At the CHGNet 0.3.0 (machine-learned potential) level, monoclinic ordered Ge<sub>0.5</sub>Si<sub>2.5</sub>N<sub>4</sub> (Pm) (uniaxial [100] strain of -0.8%) shows a volume of 11.0 Å³/atom. At the GGA-PBE level, orthorhombic ordered PbZr<sub>0.5</sub>Ti<sub>0.5</sub>O<sub>3</sub> (Pmm2) ([100], [001] shear strain component = +1.12%) (remark: doubtful) shows a conduction-band effective mass of 1.24 m₀. At the rigid-ion Morse (force field) level, rhombohedral ScZnAlO<sub>4</sub> (R3m) (-3% equibiaxial strain in (0001)) shows a volume of 10.3 Å³/atom. According to GGA-PBEsol, cubic perovskite CsPbBr<sub>3</sub> (uniaxial [111] strain of -0.8%) has a volume of 42.1 Å³/atom. Experiment gives unstrained CsPbBr3 (Pm-3m) a volume of 40.45 Å³/atom (diffraction). According to SCAN, a 2D slab of ordered InTe<sub>0.5</sub>Se<sub>0.5</sub> (+3% in-plane biaxial strain) (remark: doubtful) has an ionisation energy of 5.97 eV. According to MACE-MPA-0+D3(BJ) (machine-learned potential), hexagonal ordered K<sub>0.5</sub>Li<sub>0.5</sub>O (P6<sub>3</sub>/mmc) has an elastic constant C<sub>11</sub> of 44.67 GPa, an elastic constant C<sub>12</sub> of 150.1 GPa, an elastic constant C<sub>13</sub> of 14.88 GPa, an elastic constant C<sub>33</sub> of 88.06 GPa and an elastic constant C<sub>44</sub> of 23.80 GPa. According to PBE+D3(BJ), tetragonal Zn<sub>3</sub>Pb<sub>5</sub>O<sub>8</sub> (P4mm) (in the Zn<sub>3</sub>Sn<sub>5</sub>O<sub>8</sub> lattice) has a calculated direct band gap of 0.671 eV. At the GGA-PBE level, rhombohedral YAl<sub>5</sub>N<sub>6</sub> (R32) (in the ScAl<sub>5</sub>N<sub>6</sub> lattice) shows a total (electronic + ionic) dielectric constant of 52.5.